Calculated properties

We ran r2SCAN meta-GGA on Ga$_2$GeNi$_{12}$Ta in I4/mmm and found that its density of states within about 0.4 eV of the Fermi level is 0.727 states/eV per atom.
We ran optB88-vdW on RuV$_7$ in I4/mmm (uniaxially strained by -4.5% along [001]) and found that its density of states within about 0.2 eV of the Fermi level is 0.980 states/eV per atom.
When Ge$_4$Na$_2$O$_9$ in Pca2$_1$ is calculated with HISS, the mean electron mass is 0.40 m_e.
We ran DFT-LDA on Cu4Sn in R-3m and found that its volume is 13.8 Å³/atom.
When Sb$_4$Sc$_2$Zn in P-4m2 (+0.8% (001) biaxial strain) is calculated with PET-MAD-S 1.6 (machine-learned potential), the energy relative to the unstrained cell is 0.985 meV/atom and the mean in-plane stress, positive in tension is 0.820 GPa.
When Ba5Bi2O2 in P4/mmm is calculated with HSE06 hybrid DFT, the calculated smallest direct gap is 0.772 eV.
We ran r2SCAN meta-GGA on Mn2SbBi in R-3m (on the lattice of Sc2SbBi) and found that its net moment is 2.04 μB/atom.
We ran r2SCAN meta-GGA on Al$_2$Hf$_5$N$_3$ in R-3m (uniaxially strained by -1% along [11-20]) and found that its density of states within about 0.2 eV of the Fermi level is 0.317 states/eV per atom, its energy relative to the unstrained cell is 1.520 meV/atom and its uniaxial stress, positive in tension is -3.240 GPa.
We ran HSE06 hybrid DFT on C$_2$PbSnTi$_4$ in P2/m and found that its energy of formation is -0.72 eV/atom.
When B$_2$OTi$_3$ in Immm is calculated with SevenNet-0 (machine-learned potential), the energy relative to the C2/m order is 48.73 meV/atom.
We ran r2SCAN meta-GGA on Al$_2$Ca$_2$InS$_8$V in P-42m and found that its bulk modulus is 41 GPa.
We ran DFT (PBEsol) on F$_6$Mn$_2$Pb in P-31m (spin-unpolarized) and found that its energy relative to the ferromagnetic start is 2440 meV per Mn atom.
We ran WC on Al$_3$Ru$_2$ in I4/mmm (uniaxially strained by -1.5% along [100]) (remark: doubtful: the average over energy may be far from the value at the Fermi level itself, and can even change the other way) and found that its density of states within about 0.2 eV of the Fermi level is 0.274 states/eV per atom.
When CuO$_6$Zn$_5$ in P3m1 is calculated with r2SCAN meta-GGA, the net moment is 0.08 μB/atom.
When AgHgKS$_2$ in P1 is calculated with SevenNet-0 (machine-learned potential), the shear modulus (Hill average) is 5.71 GPa, the Young's modulus (Hill average) is 15.57 GPa, the highest zone-centre vibration of the computed cell is 277.9 cm⁻¹, the energy relative to the C2/m order is 3.828 meV/atom, the Poisson's ratio (Hill average) is 0.364 and the longitudinal speed of sound in a polycrystal is 2.366 km/s.
When C3ClN in P21/m (at 3 GPa) is calculated with rev-vdW-DF2, the calculated band gap is 2.99 eV.
When Rb2UO4 (I4/mmm) is measured, the formation enthalpy is -452 kcal/mol (298 K, solution-reaction calorimetry). We ran SevenNet-l3i5 (machine-learned potential) on Rb2UO4 in Cmmm and found that its energy of formation is -2.58 eV/atom.
When IrCoAl2 in P4/mmm (+1% biaxial strain in the (001) plane) is calculated with MS1, the net moment is 0.10 μB/atom.
When BaK$_2$MnO$_8$V$_2$ in P-3m1 (-2% (11-20) biaxial strain) is calculated with EV93 (remark: doubtful: the result may have an error that comes from the set-up or the analysis), the mean electron mass is 1.84 m_e.
We ran optB86b-vdW on CoMn2TaO6 in P1 (remark: doubtful: it includes the strain energy of another functional's geometry) and found that its energy of formation is -1.94 eV/atom.
When C$_{10}$H$_2$F$_4$O$_2$Se in P-1 is calculated with PBEsol+D3(BJ), the calculated band gap is 2.65 eV.
When C15 TaCo2 in Fd-3m is calculated with PBEsol+SOC, the net moment is 0.23 μB/atom.
As measured, LiGaS2 (Pna21) has a volume of 20.01 Å³/atom (diffraction). We ran SOGGA on LiGaS$_2$ (lithium gallium sulfide) in Fdd2 and found that its volume is 19.5 Å³/atom.
Experimentally, C7H7BrN2S (P-1) at ambient pressure has a volume of 11.90 Å³/atom (100 K, diffraction). When C$_7$H$_7$BrN$_2$S in P-1 (pressure: 3 GPa) is calculated with PET-OMat-S+D3(BJ) (machine-learned potential), the volume is 9.9 Å³/atom.
When P$_4$Sc$_5$Se in R-3m is calculated with optB88-vdW, the density of states within about 0.2 eV of the Fermi level is 0.237 states/eV per atom.
We ran SevenNet-l3i5+D3(BJ) (machine-learned potential) on Cl$_4$Cu$_5$F in I4/mmm and found that its lowest optical phonon at the zone centre (negative if imaginary) is -130.3 cm⁻¹.
Measurements on unstrained Co2GeMn (Fm-3m) find a saturation moment per atom of 1.278 μB (saturation magnetisation). We ran BLYP on full-Heusler Co$_2$GeMn ((001) biaxial strain, ε$_∥$ = +1.6%, ε$_⊥$ = 0) and found that its net moment is 1.26 μB/atom.
We ran DFT (PBEsol) on AgHf$_2$N$_3$ in P-3m1 (remark: without LO-TO splitting) and found that its top optical phonon is 611 cm-1.
We ran r2SCAN meta-GGA on HfLu$_2$O$_6$Sr in R-3 and found that its bulk modulus is 126 GPa.
We ran r2SCAN meta-GGA on BeSTe$_3$Zn$_3$ in R3m and found that its volume is 24.6 Å³/atom.
We ran r2SCAN meta-GGA on Ti2NbCo8Al in Fmmm (+1% biaxial strain in the (001) plane) and found that its density of states within about 0.4 eV of the Fermi level is 0.890 states/eV per atom, its energy relative to the unstrained cell is 2.529 meV/atom and its mean in-plane stress, positive in tension is 3.376 GPa.
We ran r2SCAN meta-GGA on BeCuGaS$_3$ in Cc and found that its mean electron mass is 0.28 m_e.